Calculated properties

Sc2AlN3 (P-3m1, No. 164), (10-10) plane strained biaxially by +1%
functional: DFT-PBEsol
lowest optical phonon at the zone centre (negative if imaginary): 175.6 cm⁻¹
mean lattice thermal conductivity at 300 K: 18.71 W/(m K)
lattice thermal conductivity across the c axis at 300 K: 19.27 W/(m K)
lattice thermal conductivity along the c axis at 300 K: 17.59 W/(m K)
mean lattice thermal conductivity at 300 K with a single isotope of each element: 18.71 W/(m K)

AlBPSb (P3m1, No. 156)
functional: MACE-MPA-0 (machine-learned potential)
lowest optical phonon at the zone centre (negative if imaginary): 100.9 cm⁻¹

CrPb2 (P6222, No. 180)
functional: SevenNet-l3i5 (machine-learned potential)
remark: without LO-TO splitting
top optical phonon: 111 cm-1

FeSi-type RuSi
functional: DFT-PBEsol
bulk modulus: 231 GPa

SrSi (Cmcm, No. 63)
functional: SevenNet-0 (machine-learned potential)
volume: 27.9 Å³/atom
lab value: volume = 27.64 Å³/atom (diffraction)

RuGe2 (I4/mmm, No. 139)
functional: DFT-PBEsol
remark: without LO-TO splitting
top optical phonon: 238 cm-1

TiMo2 (I4/mmm, No. 139)
functional: DFT-PBEsol
bulk modulus: 210 GPa

fluorite-type CoSi2 (Fm-3m), at 15 GPa
functional: DFT-PBEsol
lattice constant a: 5.196 Å
density: 5.451 g/cm³
mean distance to the nearest neighbour: 2.250 Å
shortest distance from Si to its first shell of neighbours: 2.250 Å
longest distance from Si to its first shell of neighbours: 2.250 Å
change in volume: -6.439 %
lab value: CoSi2 (cubic, Fm-3m) at ambient pressure: a = 5.364 Å; CoSi2 (fluorite, Fm-3m) at ambient pressure: density = 4.94 g/cm³ (pycnometry)

rock-salt TiC (Fm-3m), at 3 GPa
functional: GFN1-xTB (tight binding)
volume: 9.7 Å³/atom
lab value: TiC (Fm-3m) at ambient pressure: volume = 10.13 Å³/atom (diffraction)

rock-salt MgS (Fm-3m, No. 225), uniaxial strain ε = +3% along [110]
functional: SevenNet-0 (machine-learned potential)
energy relative to the unstrained cell: 4.428 meV/atom
uniaxial stress, positive in tension: 2.633 GPa

Ti2InC (P63/mmc, No. 194), (0001) plane strained biaxially by +2%
functional: PET-OMat-S (machine-learned potential)
energy relative to the unstrained cell: 11.39 meV/atom
mean in-plane stress, positive in tension: 5.829 GPa

TiNi2Al (Fm-3m, No. 225)
functional: DFT-PBEsol
density: 6.455 g/cm³
mean distance to the nearest neighbour: 2.523 Å
lattice constant a: 5.826 Å
mean distance from the Al site to its 8 nearest neighbours: 2.523 Å
lab value: density = 6.38 g/cm³ (DO3), a = 5.87 Å (Cu2AlMn type (L21))

antifluorite Rb2Se (Fm-3m)
functional: DFT-PBE
theoretical band gap: 1.80 eV

GaAl2As3 (I-4m2), on the lattice of GaAl2P3
functional: DFT-PBEsol
mean distance to the nearest neighbour: 2.364 Å
mean distance from the As site to its 4 nearest neighbours: 2.365 Å

L10 PtZn
functional: PET-MAD-S 1.6 (machine-learned potential)
volume: 14.2 Å³/atom
lab value: volume = 14.40 Å³/atom (diffraction)

cubic ZnS, (001) plane strained biaxially by +2.4%
functional: Stillinger-Weber (force field)
remark: without LO-TO splitting
top optical phonon: 467 cm-1
lab value: unstrained ZnS (F-43m): highest zone-centre phonon = 277 cm⁻¹ (Raman scattering at room temperature)